NbOClBr2 (C2) / rVV10 (remark: without LO-TO splitting) / highest zone-center phonon frequency 593 cm⁻¹
LaY2Cd (P4/mmm) / PBEsol (remark: without LO-TO splitting) / highest zone-center phonon frequency 133 cm⁻¹
SrNiRuGe2 (I-4m2), +3% biaxial strain in the (001) plane, other dimensions held / r2SCAN (remark: without LO-TO splitting) / highest zone-center phonon frequency 258 cm⁻¹
W$_3$Mo (#71) / EAM (force field) (remark: without LO-TO splitting) / highest zone-center phonon frequency 257 cm⁻¹
Li$_3$K$_2$I$_5$ (#12), shear strain of +3.6% between the [001] and [010] directions / PBEsol (remark: without LO-TO splitting) / highest zone-center phonon frequency 317 cm⁻¹
SnLiCsBr$_4$Cl$_2$ (#5), (001)-plane biaxial strain: -2% / r2SCAN (remark: without LO-TO splitting) / highest zone-center phonon frequency 301 cm⁻¹
NiSr$_2$BaO$_4$ (#15), external pressure of 7.5 GPa / HSE06 (remark: without LO-TO splitting) / highest zone-center phonon frequency 671 cm⁻¹
C$_2$ClNO (#2), external pressure of 6 GPa / HSE06+D3(BJ) (remark: without LO-TO splitting) / highest zone-center phonon frequency 2386 cm⁻¹
OsLuSi$_3$ (#107), with the lattice vectors of LaOsSi$_3$ / optPBE-vdW (remark: without LO-TO splitting) / highest zone-center phonon frequency 379 cm⁻¹
Zr$_3$S$_2$Se$_4$ (#146), external pressure of 1 GPa / SevenNet-l3i5+D3(BJ) (machine-learned potential) (remark: without LO-TO splitting) / highest zone-center phonon frequency 334 cm⁻¹
MgBaPH (#186) / r2SCAN (remark: without LO-TO splitting) / highest zone-center phonon frequency 1187 cm⁻¹
HfTa2W3 (P-3m1) / PBEsol (remark: without LO-TO splitting) / highest zone-center phonon frequency 189 cm⁻¹
Sn$_2$Ag (#225), (111)-plane biaxial strain: +0.8% / HSE06 (remark: without LO-TO splitting) / highest zone-center phonon frequency 119 cm⁻¹
Al$_2$ScN$_3$ (#156), external pressure of 12 GPa / PBEsol (remark: without LO-TO splitting) / highest zone-center phonon frequency 822 cm⁻¹
Cs4BiAsSb4 (Fmm2) / PET-MAD-S 1.6 (machine-learned potential) (remark: without LO-TO splitting) / highest zone-center phonon frequency 220 cm⁻¹
indium phosphide, (110)-plane biaxial strain: -1% / HSE06 (remark: without LO-TO splitting) / highest zone-center phonon frequency 307 cm⁻¹ [experiment: unstrained InP (zincblende, F-43m): highest zone-centre phonon 308.2 cm⁻¹ (4.2 K, quoted from earlier work)]